Simulation summary

Within G0W0+BSE, CsNa2CuS2 [I4/mmm] is found to have an electron–hole binding energy of the lowest direct excitonic state of 0.695 eV and a real part of the complex refractive index at 589 nm with excitonic effects of 2.068. Within r2SCAN meta-GGA, Ga3NPAs [P3m1] (at 5 GPa) is found to have an atomic volume of 17.1 Å³/atom. Ca6S5Te [C2/m] was studied in GGA-PBEsol, where its lowest ω_opt(Γ) (< 0 if imaginary) equals 99.80 1/cm, its mean clamped-ion dielectric constant equals 5.545 and its long-wavelength refractive index n∞ averaged over polarisation directions equals 2.355. Within rMS-RPBEl, ZrIn6 [Fm-3m] is found to have a ΔHf of -0.14 eV per atom. Within GGA-PBEsol, MgIn2S4 (magnesium thioindate) [I-42m] (lattice fixed to that of MgIn2Se4) is found to have a static dielectric constant of 9.0. CdI2-type SiS2 [P-3m1] (-1% uniaxial strain along [11-20]) was studied in r2SCAN0, where its calculated VBM–CBM gap equals 3.12 eV. La2CdO2 [I4/mmm] was studied in HSE06 hybrid DFT, where its mean density of states in a window of roughly ±0.2 eV centred on EF equals 0.445 states/eV per atom, its G_Hill equals 24.47 GPa, its aggregate Young's modulus Y (VRH) equals 63.90 GPa, its C11 equals 113.8 GPa, its C12 equals 42.92 GPa and its C13 equals 36.08 GPa. InS [Pnnm] was studied in r2SCAN meta-GGA, where its atomic volume equals 24.9 Å³/atom. In experiments on it, the volume is 23.29 Å³/atom (diffraction). Cs2TeO3 (caesium tellurite) [P321] was studied in HSE06 hybrid DFT, where its calculated VBM–CBM gap equals 4.73 eV. Within DFT-LDA, β-SrCN2 [R-3m] (at 6 GPa) is found to have a mh* (harmonic average over directions) of 0.795 m_0. Within GGA-PBEsol, Cs2SiP2 [Ibam] is found to have a ΔHf of -0.53 eV per atom. Within r2SCAN meta-GGA, ordered Sn0.5Ge0.5 [R-3m] is found to have a cell length a of 4.336 Å, a c-axis length of 21.48 Å, a ρ_calc of 5.451 g/cm3, an average nearest-neighbour interatomic distance of 2.627 Å, a shortest Sn nearest-neighbour distance of 2.650 Å and a distance from Sn to its farthest first-shell neighbor of 2.753 Å. Within GGA-PBEsol, NaCa2AsO [P4/mmm] is found to have a bulk modulus K of 62 GPa. KCaBr3 (potassium calcium bromide) [Cmcm] ((001)-plane biaxial strain: -1.5%) was studied in r2SCAN meta-GGA, where its calculated VBM–CBM gap equals 5.09 eV. Within PET-OMat-S+D3(BJ) (machine-learned potential), WAlO4 [C2/m] ((010)-plane biaxial strain: +1%) (remark: doubtful) is found to have an atomic volume of 10.5 Å³/atom. As measured, unstrained WAlO4 (C2/m) has a volume of 9.78 Å³/atom (diffraction). Hg4SSeTe2 [P-42m] was studied in Stillinger-Weber (force field), where its G_Hill equals 16.55 GPa, its aggregate Young's modulus Y (VRH) equals 44.62 GPa, its C11 equals 65.02 GPa, its C12 equals 39.28 GPa, its C13 equals 41.47 GPa and its C33 equals 66.59 GPa.